| formula | symmetry | method | result | experiment |
|---|---|---|---|---|
| W2O2Te3Se4Cl8 | #9 | r²SCAN+U+rVV10 | volume 25.7 Å³/atom | volume = 25.97 Å³/atom (diffraction) |
| Al15Fe9O32 | #5 | r²SCAN+U | bulk over shear modulus 2.42; longitudinal sound speed 8.56 km/s; transverse sound speed 4.42 km/s; mean sound speed 4.95 km/s; Debye temperature 689 K; minimum lattice thermal conductivity 2.1 W/(m K) | - |
| SrCaY2Se4 | P2/m | r²SCAN+rVV10 | nearest neighbours (Y–Se) 2.87 Å; nearest neighbours (Ca–Se) 2.96 Å; nearest neighbours (Sr–Se) 3.01 Å | - |
| ZnBa2Ge2 | #12 | r²SCAN | permittivity at 633 nm (ε1) 13; permittivity at 633 nm (ε2) 22 | - |